{"compound": "Ba2YFe3O8", "space_group": "P4/mmm", "method": "r²SCAN+U", "square root of the per-axis mean-square displacement (MSD) of Ba at 0 K [Å]": 0.034, "square root of the per-axis mean-square displacement (MSD) of Y at 0 K [Å]": 0.036, "square root of the per-axis mean-square displacement (MSD) of Fe at 0 K [Å]": 0.039, "square root of the per-axis mean-square displacement (MSD) of O at 0 K [Å]": 0.057}
{"compound": "Gd2 O3", "space_group": "R-3c, #167", "method": "r2SCAN", "max. phonon frequency [cm⁻¹]": 572, "mean vibrational frequency [cm⁻¹]": 278, "Debye temperature from the first moment of the phonon density of states [K]": 533, "maximum phonon gap width Δω_max [cm⁻¹]": 13, "zero-point energy [meV/atom]": 51.6, "specific heat c_v at 298 K [J g⁻¹ K⁻¹]": 0.289, "experiment": "Gd2 O3 (C2/m): Debye temperature 362 K (polycrystal, from elastic constants, sonic resonance)"}
{"compound": "Al2 Cu3 Ga1 Se6", "space_group": "C2, #5", "method": "r2SCAN", "remark": "signs depend on the cell's orientation", "electronic part of the linear electro-optic coefficient r61 [pm/V]": 1.21, "electronic part of the linear electro-optic coefficient r43 [pm/V]": -1.11, "electronic part of the linear electro-optic coefficient r12 [pm/V]": 1.20, "electronic part of the linear electro-optic coefficient r32 [pm/V]": -1.11, "electronic part of the linear electro-optic coefficient r52 [pm/V]": 0.24, "electronic part of the linear electro-optic coefficient r63 [pm/V]": 0.24}
{"compound": "C4 O1 Zr8", "space_group": "P-4m2, #115", "method": "r2SCAN", "α_V/3 at 300 K [10⁻⁶/K]": 6.3, "mean coefficient of linear thermal expansion from 300 to 1000 K [10⁻⁶/K]": 7.2, "fully quasi-harmonic thermal expansion coefficient at 300 K [10⁻⁶/K]": 6.5, "Gruneisen constant at 300 K": 1.40, "thermal pressure coefficient at 300 K [MPa/K]": 3.1, "ZPE-induced relative change in equilibrium volume [% of volume]": 0.48}
{"compound": "F6 K4 Pb1", "space_group": "R-3c, #167", "system": "mobile electrons", "method": "HSE06+SOC", "remark": "The electrons are so heavy that they may hop rather than move in bands, which the calculation assumes", "Seebeck coefficient at 600 K and a carrier concentration of 1e+18 cm⁻³ [μV/K]": -804, "Seebeck coefficient at 600 K and a carrier concentration of 1e+19 cm⁻³ [μV/K]": -606, "Seebeck coefficient at 600 K and a carrier concentration of 1e+20 cm⁻³ [μV/K]": -407, "Seebeck coefficient at 600 K and a carrier concentration of 1e+21 cm⁻³ [μV/K]": -203}
{"compound": "Ba3 Na1 O6 Sb1", "space_group": "R-3c, #167", "method": "r2SCAN", "F_vib including zero-point energy at 50 K [meV/atom]": 49, "F_vib including zero-point energy at 100 K [meV/atom]": 47, "F_vib including zero-point energy at 200 K [meV/atom]": 33, "F_vib including zero-point energy at 298 K [meV/atom]": 11, "F_vib including zero-point energy at 600 K [meV/atom]": -97, "F_vib including zero-point energy at 1000 K [meV/atom]": -298}
{"compound": "Al1 F6 Ga1", "space_group": "R-3, #148", "method": "r2SCAN", "frequency of the highest polar LO mode [cm⁻¹]": 750}
{"compound": "low-temperature 4H-SrMnO3", "system": "at a temperature of 300 K", "method": "r²SCAN+U", "lattice thermal conductivity κ_L of an individual 100 nm crystallite along the a axis [W/(m·K)]": 2.8, "intragranular κ_lat along the b axis (grain size 100 nm) [W/(m·K)]": 2.9, "single-grain lattice thermal conductivity κ_l (c axis, 100 nm grain) [W/(m·K)]": 3.2}
{"compound": "As2 Ba1 Sr1 Zn1", "space_group": "Cmc2_1, #36", "method": "HSE06+SOC", "intrinsic conductivity per unit relaxation time (σ/τ) at T = 600 K [×10¹⁸ per Ω m s]": 0.00010, "intrinsic conductivity per unit relaxation time (σ/τ) at T = 900 K [×10¹⁸ per Ω m s]": 0.0069}
{"compound": "heazlewoodite (Ni3S2)", "method": "r2SCAN", "remark": "without LO-TO splitting", "top zone-centre optical mode [cm⁻¹]": 357, "experiment": "highest zone-centre phonon 351 cm⁻¹ (Raman)"}
{"compound": "B1 CaO", "method": "r2SCAN", "strongest infrared line wavenumber [cm⁻¹]": 284, "I_IR of the strongest band [km/mol]": 1385, "total intensity of the IR-active modes [km/mol]": 1385, "frequency of the highest polar LO mode [cm⁻¹]": 566, "experiment": "zone-centre LO phonon 557 cm⁻¹ (NaCl type)"}
{"compound": "Ba2 Cu2 Hf1 Se5", "space_group": "C2/m, #12", "method": "r²SCAN+SOC", "remark": "The undoped crystal's own electrons and holes change the coefficient by 10 μV/K or more up to 10¹⁸ per cm³ at 300 K, up to 10¹⁹ at 600 K and up to 10²⁰ at 900 K, and the second set's often at heavier doping and lower temperature too. Those values, of which some even have their sign reversed, hang on the gap, and on giving electrons and holes the same relaxation time. r2SCAN usually makes a gap too narrow. HSE06 gives these bands a gap of 0.67 eV", "Seebeck coefficient along the most conductive principal axis at 300 K without doping [μV/K]": -134, "Seebeck coefficient along the most conductive principal axis at 600 K without doping [μV/K]": -167, "Seebeck coefficient along the most conductive principal axis at 900 K without doping [μV/K]": -167, "Seebeck coefficient S of the undoped material at 300 K along the axis of second-highest conductivity [μV/K]": -135, "Seebeck coefficient S of the undoped material at 600 K along the axis of second-highest conductivity [μV/K]": 15, "Seebeck coefficient S of the undoped material at 900 K along the axis of second-highest conductivity [μV/K]": 110}